BaSn3O4 in P-3m1
functional: DFT-r2SCAN
average volume per atom: 23.4 Å³/atom

Ni12SiAs3 in P4/mmm
functional: DFT-r2SCAN
G: 75 GPa
modulus of elasticity in tension: 202 GPa

3R-CuRhO2
functional: DD-RSH-CAM with spin-orbit coupling
calculated lowest direct band-to-band transition energy minus band gap in DD-RSH-CAM: 0.86 eV

ScCo3Si2 (11-21) surface in P6/mmm, ISPIN = 1
functional: DFT-r2SCAN
vacuum work function: 4.75 eV

Cs2Sn(NH2)6 in P-3
functional: r²SCAN+rVV10
K0: 18 GPa

pyrochlore Lu2V2O7
functional: r²SCAN+U+rVV10
G: 103 GPa
modulus of elasticity in tension: 269 GPa

Ca2Co3O8 in C2/m
functional: DFT-PBEsol
area-weighted mean surface energy from the Wulff construction: 1.02 J/m²
relative area of the most exposed facet family in the Wulff construction: 33 %
degree of flatness of the equilibrium particle shape: 1.05
elongation of the Wulff polyhedron: 1.19
sphericity of the equilibrium crystal shape: 0.92
5 nm particle formation energy: -1.625 eV/atom

rhabdophane-type neodymium(III) phosphate
functional: DFT-r2SCAN
remark: 4f moments left out
net magnetic moment μ: 0.00 Bohr magnetons per atom

ZnIn2SnP4 in I-42m
functional: HSE06+D3
calculated smallest direct gap: 1.69 eV
bandgap calculated with spin–orbit coupling (SOC): 1.66 eV
theoretical density: 4.79 g cm⁻³
energy relative to competing phases: 7 meV/atom

TaTeS (001) surface in P2_1/m
functional: DFT-r2SCAN
remark: on (001), O next to Te, H to S
Ea(H2O(g) dissociative adsorption, r2SCAN): 1.92 eV
final-state energy for H2O dissociation onto adjacent sites (r2SCAN): 1.60 eV
transition-state (TS) energy for H2O splitting at the r2SCAN level: 1.916 eV

Cu3Sn in P63/mmc
functional: r²SCAN+rVV10
K0: 132 GPa
expt.: Cu3Sn (Pmmn): bulk modulus = 113.8 GPa (ultrasonic pulse-echo)

Gd3Pd6Ga2 in Im-3m
functional: DFT-r2SCAN
calculated bandgap: 0.00 eV

HgZnAsBr in Pmma, neutral bromine vacancy (VBr), Br-rich regime
functional: DFT-r2SCAN
formation enthalpy: 2.95 eV

Mg23Zn8SnS32 in P-42m
functional: a fit to the RPA's screening (on r²SCAN's bands)
inverse screening length μ: 1.20 Å⁻¹

NaPd2 in Fd-3m
functional: DFT-r2SCAN
net magnetic moment μ: 0.00 Bohr magnetons per atom

ilmenite-type MgSnO3 in R-3, neutral O vacancy, O-rich
functional: DFT-r2SCAN
formation enthalpy: 4.63 eV

Zn2Al3CrO8 in R-3m
functional: DFT-HSE06
calculated smallest direct gap: 5.19 eV

TiTe7S16 in C2, ISPIN = 1
functional: HSE06+D3
formation energy from the elements: -0.09 eV/atom

CaPd4P3 (112) surface in P4/mmm
functional: the study of adsorption in HSE06+D4 (starting from r²SCAN's structures)
ΔE_ads of O (HSE06-D4): 0.03 eV

Sc3MgRu2 in P4/mmm
functional: DFT-r2SCAN
surface energy γ of the lowest-energy face in its most stable termination: 0.83 J/m²

Ce3Al4Si6 (10-12) surface in P-3m1
functional: DFT-r2SCAN
surface energy γ: 0.87 J/m²

perovskite NaSbO3 in Pnma
functional: r²SCAN+rVV10
formation energy from the elements: -1.80 eV/atom

AlSiS in R-3m, neutral sulfur vacancy (VS), S-rich regime
functional: DFT-HSE06
formation enthalpy: 4.29 eV

Hg8Cd7TcTe8S8 in P1
functional: DFT-r2SCAN
average volume per atom: 30.1 Å³/atom

UVC2 in Pnma
functional: r²SCAN+rVV10
formation energy from the elements: -0.49 eV/atom

Mn3Cu3Ga2 in R3m
functional: DFT-r2SCAN
K0: 114 GPa

C14 CeOs2 (10-12) surface, slab: large
functional: RPBE
adsorption energy of atomic nitrogen at the GGA-RPBE level: -1.33 eV
adsorption energy of atomic oxygen at the GGA-RPBE level: -1.61 eV
ΔE_N* − ΔE_O* (RPBE): 0.28 eV

Ba8Bi4O3 (001) surface in I4/mmm
functional: DFT-r2SCAN
remark: on the Ba side of (001), O next to Ba, H to Ba and Bi
DFT-r2SCAN reaction barrier for H2O dissociation from the adsorbed molecular precursor: 0.89 eV
Ea(H2O(g) dissociative adsorption, r2SCAN): 0.27 eV
transition-state (TS) energy for H2O splitting at the r2SCAN level: 0.271 eV

Cs2GaF5 in P4/mmm
functional: G0W0 with the Bethe-Salpeter equation (from r²SCAN)
energy of the lowest-lying direct excitonic state at the G₀W₀+BSE level: 8.58 eV
calculated exciton binding energy included in the optical gap: 1.61 eV

ScTiGe4 in Amm2
functional: r²SCAN+rVV10
theoretical density: 6.24 g cm⁻³
energy relative to competing phases: 16 meV/atom
atomization energy per atom: 4.76 eV/atom
density of states at the Fermi level: 0.30 per eV per atom

Si2(CN2)N2 (110) surface in Aea2
functional: DFT-r2SCAN
remark: perhaps lowered by a distortion
surface energy γ: 1.47 J/m²

Ba2BiGa11O20 in Cm, (310) surface
functional: DFT-r2SCAN
remark: perhaps lowered by a distortion
surface energy γ: 1.24 J/m²